Simulation summary

- Mg2PN3 [Cmc21]: LDA theoretical energy gap 3.70 eV [experiment: band gap 5.3 eV (powder, N K-edge X-ray emission and absorption spectroscopy)]
- rhombohedral magnesium germanium nitride [R-3m], +3% biaxial strain in (10-10), no Poisson relaxation: PBEsol+D3(BJ) theoretical energy gap 1.88 eV [experiment: MgGeN2 (Pna21): band gap 4.28 eV (film, optical transmittance)]
- Sc4Ti4Si3Ge [I4mm]: r²SCAN formation enthalpy -0.76 eV atom⁻¹
- orthorhombic BiLi4K2Sb [Pmm2]: r²SCAN atomic volume 28.3 Å^3/atom
- trigonal Ag2SrSe2 [P-3m1]: HSE06 K_0 50 GPa
- cubic ZrCa6S8 [Fm-3m]: LDA formation enthalpy -2.22 eV atom⁻¹
- CaMnRhP2 [I-4m2], +1% uniaxial strain along [100]: PBEsol theoretical energy gap 0.00 eV
- WH [P63/mmc], -4.5% biaxial strain in the (0001) plane: MACE-MPA-0 (machine-learned potential) (remark: without LO-TO splitting) highest optical phonon frequency at Γ 1125 1/cm
- tetragonal InPdTiMg [P4mm]: PET-OMat-S (machine-learned potential) lowest zone-center optical phonon frequency (negative if imaginary) 78.36 1/cm
- cubic SnNiNb [F-43m], under 3 GPa: LDA atomic volume 16.7 Å^3/atom
- orthorhombic HgPbSTe [Pmm2]: PBEsol (remark: doubtful: it relaxed to a cell whose proportions differ from the given one's by over 8%; without LO-TO splitting) highest optical phonon frequency at Γ 223 1/cm
- tetragonal Ag3ZnCa6Ba2 [I4mm]: r²SCAN near-Fermi-level density of states (DOS, window half-width ≈ 0.4 eV) 0.828 states/eV per atom, maximum phonon frequency at Γ (simulation cell) 179.3 1/cm, alloy formation enthalpy from the P4mm parent compounds BaCa3Zn2 and BaCa3Ag2 3.768 meV per atom
- triclinic InAgGeTe3S [P1]: r²SCAN K_0 26 GPa
- rhombohedral ordered PbS0.8Te0.2 [R-3m], +1% (11-20) biaxial strain: HSE06 atomic volume 28.4 Å^3/atom
- tetragonal SnBaN2 [P4/nmm]: PBEsol theoretical energy gap 0.00 eV
- rhombohedral ordered Mg0.25Zn0.75Se0.75Te0.25 [R3m]: PBEsol atomic volume 24.7 Å^3/atom
- tetragonal RuNbTa2 [P4/mmm], -2.25% (100) biaxial strain: PET-OMAD-S (machine-learned potential) energy difference ΔE with respect to the unstrained lattice 16.60 meV per atom, mean in-plane normal stress in the tension-positive convention -7.660 GPa
- cubic AlAg2KF6 [Fm-3m]: PBEsol m_e* 0.49 m₀
- hexagonal NiCuV [P-6m2]: PBEsol near-Fermi-level density of states (DOS, window half-width ≈ 0.2 eV) 0.864 states/eV per atom, ⟨v_F⟩ 3.008 10⁵ m/s
- monoclinic ordered PbS0.6Se0.4 [C2/m]: HSE06 theoretical energy gap 0.83 eV
- tetragonal WCr3Sb8 [P422], -2.4% (110) biaxial strain: PET-OMat-S (machine-learned potential) atomic volume 19.9 Å^3/atom
- tetragonal CuMgBa [P4/nmm]: PBEsol (remark: without LO-TO splitting) highest optical phonon frequency at Γ 261 1/cm
- tetragonal ZnCdYLa [P4mm]: N12 Debye temperature (elastic) 208.3 K
- Cu2PbSeTe2 [Cmc21]: PET-OMat-S (machine-learned potential) (remark: without LO-TO splitting) highest optical phonon frequency at Γ 193 1/cm
- Cs2Li3I5 [C2/m]: PBEsol lowest zone-center optical phonon frequency (negative if imaginary) 28.43 1/cm, mean high-frequency relative permittivity 3.424, n_avg (long-wavelength limit, mean over directions) 1.851
- tetragonal VNi2AgS4 [P-42m], [110] axis strained uniaxially by +2.4%: LDA net magnetization 0.20 μB per atom
- trigonal Hg6SSe4Te [P3m1]: PET-MAD-S 1.6 (machine-learned potential) Hill shear modulus 13.31 GPa, modulus of elasticity (Hill average) 36.40 GPa, c11 63.80 GPa, c12 39.13 GPa, c13 31.76 GPa, c33 78.95 GPa
- monoclinic SnPb2MgS4 [P2/m], [100] axis strained uniaxially by +1.2%: PET-OMat-S (machine-learned potential) atomic volume 24.4 Å^3/atom
- orthorhombic In2GaZnAu4Ba2 [C222]: HSE06 formation enthalpy -0.53 eV atom⁻¹
- Pd4Ga [Cmmm]: PBEsol atomic volume 15.5 Å^3/atom
- tetragonal NbZrSi2As2 [P4mm], using the TiNbSi2As2 cell parameters: MS1 near-Fermi-level density of states (DOS, window half-width ≈ 0.2 eV) 0.252 states/eV per atom
- monoclinic ordered Mg2In0.5Ga0.5SbN4 [Pm]: DD-RSH-CAM theoretical lowest direct band-gap energy E_dir 2.925 eV